Calculated properties

AM05 predicts that ordered In0.25Ga0.25Al0.5N (I-4, no. 82) (1 + 1 superlattice) has a volume of 11.8 Å³/atom. PET-OMat-S+D3(BJ) (machine-learned potential) predicts that FeSeS (P2/m) (1 + 1 superlattice) has a bulk modulus of 149 GPa. PBE+D3(BJ) predicts that a freestanding sheet of hafnium diselenide (HfSe2) (two layers, parallel, Se over Se) has an ionization energy of 5.45 eV. AM05 gives TaSbNb2C2S2 (Pmn2_1, no. 31) (2 + 2 superlattice) a density of states within about 0.4 eV of the Fermi level of 0.450 states/eV per atom. MACE-MPA-0 (machine-learned potential) gives ordered Cd0.5Zn0.5S (P3m1, no. 156) a volume of 23.1 Å³/atom. PBEsol predicts that ordered Hg0.5Zn0.5Se0.25S0.25Te0.5 (P3m1, no. 156) (2 + 2 superlattice) has a density of 6.779 g/cm³, a mean distance to the nearest neighbour of 2.501 Å, a lattice constant a of 4.267 Å, a lattice constant c of 27.90 Å, a mean distance from Se to its 4 nearest neighbours of 2.603 Å and a mean distance from S to its 4 nearest neighbours of 2.528 Å. LDA gives a sheet of YInCl2 (two layers, turned 180°, Cl over Cl) a density of states within about 0.2 eV of the Fermi level of 0.977 states/eV per atom and a binding energy of the two layers of 0.113 J/m². Tersoff (force field) predicts that diamond-cubic germanium (Fd-3m, no. 227) has a volume of 22.6 Å³/atom. When it is measured, the volume is 22.63 Å³/atom (diffraction). r²SCAN predicts that ScVSiGe (Pm, no. 6) (1 + 1 superlattice) (remark: doubtful: it includes the strain energy of another functional's geometry) has a formation energy of -0.55 eV/atom. r²SCAN predicts that AgAuYTlO4 (P3m1, no. 156) (1 + 1 superlattice) (remark: doubtful) has a density of states within about 0.4 eV of the Fermi level of 0.085 states/eV per atom. PBE+D3 predicts that a sheet of InSe (two layers, turned 180°, Se over Se) has an electron affinity of 4.59 eV. PET-OMAD-S+D3(BJ) (machine-learned potential) predicts that a freestanding sheet of BiInSeTe2 (two layers, parallel, Te over In) has a binding energy of the two layers of 0.660 J/m². rev-vdW-DF2 gives ordered Sn0.5Ge0.5S0.25Se0.5Te0.25 (Pm, no. 6) (2 + 2 superlattice) a density of 5.508 g/cm³, a mean distance to the nearest neighbour of 2.664 Å, a lattice constant a of 4.645 Å, a lattice constant b of 4.040 Å, a lattice constant c of 11.25 Å and a β of the conventional cell of 90.54 °. rev-vdW-DF2 gives a sheet of GeSb2S4 (two layers, parallel, S over a deeper S) a lattice constant a of 3.851 Å, a mean distance to the nearest neighbour of 2.658 Å, a height between the outermost atoms of 22.74 Å and a spacing of the two layers' centres of 12.71 Å. HSE06 gives a freestanding sheet of tungsten ditelluride (WTe2) (two layers, turned 180°, Te over a hollow) (remark: doubtful: the step to a band edge, which was taken from another method's bands, may not hold here) an electron affinity of 3.44 eV. PBE predicts that a freestanding sheet of WSSe (two layers, parallel, S over a hollow) (remark: doubtful) has an ionization energy of 4.12 eV. PBE predicts that Mg2RbAgF6 (P4/mmm, no. 123) (1 + 1 superlattice) has a mean electronic relative permittivity of 2.410, a long-wavelength refractive index (mean over directions) of 1.552 and a birefringence (extraordinary less ordinary index) of -0.010. PET-OMAD-S (machine-learned potential) predicts that Mg2Pt2TlHgSi2 (P3m1, no. 156) (3 + 3 superlattice) has a formation energy of -0.37 eV/atom. PBEsol gives Zr2NiPtGe2 (P-4m2) (4 + 4 superlattice) a volume of 17.9 Å³/atom. r²SCAN predicts that a freestanding sheet of molybdenum ditelluride (MoTe2) (two layers, turned 180°, Te over Te) has an ionization energy of 5.01 eV. PBE+D3(BJ) predicts that a freestanding sheet of calcium chloride (CaCl2) has an electron affinity of 2.45 eV. PBE gives ordered PbHf0.5Ti0.5N2 (Cm, no. 8) (1 + 1 superlattice) a hole mass (harmonic mean over directions) of 0.734 m_e. MS2 gives FeW (Pm-3m, no. 221) (1 + 1 superlattice) a net magnetic moment of 0.92 μB/atom. MACE-MPA-0 (machine-learned potential) predicts that La4BiSbO4 (P4/nmm) (2 + 2 superlattice) has a shear modulus (Hill average) of 30.09 GPa, a Young's modulus (Hill average) of 79.00 GPa, a Poisson's ratio (Hill average) of 0.313, a longitudinal speed of sound in a polycrystal of 4.030 km/s, a transverse speed of sound in a polycrystal of 2.104 km/s and an elastic Debye temperature of 245.7 K.